Li₄SnSiS₆ (space group P1), ε_[100] = +3%, uniaxial by HSE -> volume 21.0 Å³ per atom
Mg2LaBiO6 (space group R3), R3 order with 100% unlike pairs by r²SCAN -> volume 12.6 Å³ per atom
Pt₂NiAg₃ (space group C2/m) by GGA-PBEsol -> volume 14.9 Å³ per atom
BaAlBr₆ (space group Fm3̄m) by GGA-PBEsol -> volume 44.3 Å³ per atom
Zr3SnN (space group Cmcm) by MACE-MPA-0 (machine-learned potential) -> volume 18.3 Å³ per atom
Rb₃O₄F (space group I4/mmm) by r²SCAN -> volume 20.2 Å³ per atom
Ca₃SnNb₂O₉ (space group P3̄m1) by CHGNet 0.3.0 (machine-learned potential) -> volume 13.5 Å³ per atom
CrRuPd6 (space group P4/mmm) by r²SCAN (remark: doubtful) -> volume 14.8 Å³ per atom
Gd2S3-type yttrium(III) oxide (space group Pnma), (001) biaxial strain, ε = -0.8% by GGA-PBEsol -> volume 12.4 Å³ per atom [measured: unstrained Y2O3 (Ia-3): volume 14.81 Å³/atom (diffraction)]
MoCu (space group Pm3̄m) by GGA-PBEsol -> volume 13.4 Å³ per atom
zirconium tritelluride (space group P4/mmm) by r²SCAN -> volume 28.9 Å³ per atom [measured: ZrTe3 (P21/m): volume 28.95 Å³/atom (293 K, diffraction)]
C₈H₁₈N₂O₄ (space group C2/m) by HSE06+D3(BJ) -> volume 8.2 Å³ per atom [measured: volume 8.38 Å³/atom (298 K, diffraction)]
ScCsMo₂O₈ (space group P3̄m1) by GGA-PBEsol -> volume 19.6 Å³ per atom
TaNb₃Ru₂Si₄ (space group Cm) by PET-OMat-S (machine-learned potential) -> volume 15.3 Å³ per atom
Ba₄Al₆O₁₂Te (space group I4̄3m) by r²SCAN -> volume 19.3 Å³ per atom
SiGeO4 (space group P21) by HSE -> volume 15.4 Å³ per atom
UFe3B2 (space group P6/mmm), +4.5% biaxial strain in the (0001) plane by SCAN+rVV10 -> volume 10.9 Å³ per atom [measured: unstrained UFe3B2 (P6/mmm): volume 11.04 Å³/atom (diffraction)]
C₃H₅N₉ (space group P1̄), under 4.5 GPa by PET-MAD-S 1.6+D3(BJ) (machine-learned potential) -> volume 8.1 Å³ per atom [measured: C3H5N9 (P-1) at ambient pressure: volume 9.92 Å³/atom (150 K, diffraction)]
lead metastannate (space group C2/m), (001) biaxial strain, ε = -1.5% by r2SCAN+rVV10 -> volume 14.9 Å³ per atom [measured: unstrained PbSnO3 (Fd-3m): volume 15.39 Å³/atom (diffraction)]
RbAuC₂ (space group P4/mmm) by CAM-B3LYP -> volume 27.3 Å³ per atom
A15 Cr₃Ir, under 10 GPa by r²SCAN -> volume 11.8 Å³ per atom [measured: Cr3Ir (Pm-3n) at ambient pressure: volume 12.85 Å³/atom (diffraction)]
PaRu₂In (space group Fm3̄m) by r²SCAN -> volume 18.4 Å³ per atom
RbCN (space group R3m) by BEEF-vdW -> volume 24.0 Å³ per atom
pyrite palladium diselenide, ε_[010] = -1%, uniaxial by MACE-MPA-0 (machine-learned potential) -> volume 20.4 Å³ per atom [measured: unstrained PdSe2 (Pbca): volume 21.20 Å³/atom (diffraction)]
Sb₇O₅F₁₁ (space group C2), under 2.5 GPa by GGA-PBEsol -> volume 13.7 Å³ per atom
Ir₂PtGa₃ (space group P4/mmm) by MS-PBEl (remark: doubtful: the cell isn't fully relaxed) -> volume 14.1 Å³ per atom
Sr₂Lu₂O₅ (space group P4/mmm) by SOGGA -> volume 15.8 Å³ per atom
Sr5CaO6 (space group C2/m), -1% biaxial strain in the (010) plane by HSE -> volume 16.4 Å³ per atom
PdTeO3 (space group P21/m), +2% biaxial strain in the (001) plane by rev-vdW-DF2 -> volume 15.4 Å³ per atom
Ni₃Al₅ (space group C2/m), (001) biaxial strain, ε = -1.5% by EAM (force field) -> volume 12.6 Å³ per atom
Ta₂CrMo (space group P4/mmm) by r²SCAN -> volume 15.7 Å³ per atom
CsPdC₂N₂Br (space group I4/mmm), under 2 GPa by LDA -> volume 21.7 Å³ per atom